Simulation summary

monoclinic Ba1 Ca3 Ge4 O12 (Pm)
functional: GGA-PBEsol
enthalpy of formation: -2.33 eV atom⁻¹

tetragonal Ni1 Pt6 Ru1 (P4/mmm), on the lattice of RuIr6Ni
functional: GGA-PBEsol
elastic-constant Debye temperature T_D: 353.8 K

rhombohedral Cr1 Mg3 O6 (R3)
functional: GGA-PBEsol
median photon energy of the optical transitions: 2.122 eV

tetragonal Ba1 Ge3 Pt1 (I4mm)
functional: LAK
remark: doubtful: it includes the strain energy of another functional's geometry
enthalpy of formation: -0.58 eV atom⁻¹

tetragonal Fe2 V3 (P4/mmm)
functional: PET-OMat-S (machine-learned potential)
enthalpy of formation: -0.13 eV atom⁻¹

cubic P1 Pt1 Ru1 (F-43m), +1% biaxial strain in the (110) plane
functional: r²SCAN
density ρ: 12.43 g/cm3
average nearest-neighbour interatomic distance: 2.405 Å
shortest Pt nearest-neighbour distance: 2.410 Å
longest Pt–neighbour distance in the first coordination sphere: 2.433 Å
(110) out-of-plane strain: -1.042 %

monoclinic Bi1 S4 Tl2 Y1 (P2/m)
functional: HSE
enthalpy of formation: -1.03 eV atom⁻¹

Fe8Co4PbGe3 (P-43m)
functional: r²SCAN
computed energy gap: 0.00 eV

triclinic C6H10Cl4N4Sn (P-1)
functional: HSE06+D3(BJ)
computed E_g^dir: 2.509 eV
hole effective mass (harmonic mean over directions): 1.454 mₑ

orthorhombic La2 Mn4 Sn4 Y1 (Immm), at 6 GPa
functional: PBEsol+DMFT
remark: not the ground state
largest persistent d-electron local moment in the paramagnet: 3.548 μ_B
largest instantaneous d-shell magnetic moment: 3.683 μ_B

orthorhombic Mn2 Nb5 Ta5 (Pmmm)
functional: r²SCAN
enthalpy of formation: 0.06 eV atom⁻¹

rhombohedral Cr2Se3 (R-3), -1% biaxial strain in the (0001) plane
functional: GGA-PBEsol
a: 6.176 Å
unit-cell parameter c: 17.34 Å
density ρ: 5.928 g/cm3
average nearest-neighbour interatomic distance: 2.474 Å
shortest Se nearest-neighbour distance: 2.469 Å
longest Se–neighbour distance in the first coordination sphere: 2.544 Å
expt.: unstrained Cr2Se3 (M (monoclinic, I2/m), C2/m): density = 5.84 g/cm³ (X-ray density); unstrained Cr2Se3 (R-3): a = 6.25, c = 17.28 Å (diffraction)

rhombohedral Al1 In1 Se3 (R3m)
functional: r²SCAN+D3(BJ)
density ρ: 5.079 g/cm3
average nearest-neighbour interatomic distance: 2.544 Å
a: 3.854 Å
unit-cell parameter c: 28.88 Å
mean bond length between the Al site and its 6 nearest neighbours: 2.603 Å

triclinic Co1 Fe1 Ge4 Y2 (P1)
functional: GGA-PBEsol
remark: doubtful: the cells may differ in a second way, such as a distortion that only some of them made, so their differences needn't come from the stated change
E − E(Amm2 ordering): -15.17 meV/atom

In2Ge3S3Te3 (R3m)
functional: LDA
DOS near E_F (about ±0.4 eV): 0.242 states/eV per atom

rhombohedral Ag1 Co2 Sn4 (R-3m)
functional: PET-OMat-S (machine-learned potential)
volume: 20.2 Å3/atom